Calculated properties

Q: What does phonons alone in PBEsol, at 300 K give for ε-Ti2N [P42/mnm]?
A: The electron λ_mfp(300 K) is 6.5 nm.

Q: What does DFT-PBE give for YSiBr [P-3m1] (wavelength: 633, thickness: 10)?
A: The minimum plasma frequency over polarization directions is 0.15 eV, the reflectivity at 633 nm is 45 %, the plasmonic quality factor −ε1/ε2 at 633 nm is 0.00, the CIELAB lightness is 66, the colour coordinate a* is 8 and the CIELAB b* is 4.

Task: estimate the r²SCAN, for the best-conducting or the mean polarisation result for Ca4Ga3Si5 [P-6m2] (remark: above a zero of ε1 at 1.64 eV that is too damped to count).
Answer: energy of the lowest-lying plasmon mode for the most conducting or the mean polarization 14.10 eV

Task: estimate the PBEsol, for the best-conducting or the mean polarisation result for BaSb4Te3 [P4/mmm, #123] (wavelength: 633, thickness: 10).
Answer: energy of the lowest-lying plasmon mode for the most conducting or the mean polarization 4.21 eV

Q: What does r²SCAN with spin-orbit coupling give for CsBrO3 [R3m, #160]?
A: The r2SCAN spin splitting at the conduction band minimum is 7 meV, the proportion of spin along one axis at the top of the valence band (r2SCAN meta-GGA) is 50 %, the r2SCAN spin splitting at the valence band maximum is 6 meV, the Rashba parameter at the conduction band minimum (r2SCAN) is 0.18 eV Å and the r2SCAN-calculated Rashba SOC parameter α of the VB edge is 0.09 eV Å.

Q: What does r²SCAN+rVV10 give for TlAg4Te4 [C2/m, #12]?
A: The width of the energy window where the principal components of Re ε differ in sign is 1.82 eV, the CIELAB chroma C*ab is 12, the CIELAB lightness is 70, the colour coordinate a* is 6, the CIELAB b* is 10 and the minimum plasma frequency over polarization directions is 0.49 eV.

Task: estimate the DFT-r2SCAN result for NbRhSi [Pnma, #62].
Answer: volume per atom 14.6 Å³/atom
Experimentally, it has a volume of 14.48 Å³/atom (diffraction).

Q: What does DFT-r2SCAN give for YbMg4Cu [P-62m, #189]?
A: The volume per atom is 22.1 Å³/atom.

Task: estimate the DFT-r2SCAN result for CsSm2CuSe4 [Cmcm, #63].
Answer: volume per atom 28.5 Å³/atom
Experiment gives CsSm2CuSe4 (Cmcm) a volume of 27.88 Å³/atom (diffraction).

Task: estimate the DFT-r2SCAN result for Ni3Be3As2 [R-3m, #166].
Answer: E_form -0.16 eV atom⁻¹

Q: What does DFT-r2SCAN give for SrPo6Te2 [P4/nmm]?
A: The crystal density is 7.96 g cm⁻³, the energy relative to competing phases is 42 meV atom⁻¹, the cohesive energy of the solid is 2.58 eV atom⁻¹ and the density of states at the Fermi level is 0.35 per eV per atom.

Q: What does DFT-r2SCAN give for Na2PdH2 [I4/mmm, #139]?
A: The crystal density is 3.69 g cm⁻³, the energy relative to competing phases is -38 meV atom⁻¹, the cohesive energy of the solid is 2.51 eV atom⁻¹ and the density of states at the Fermi level is 0.07 per eV per atom.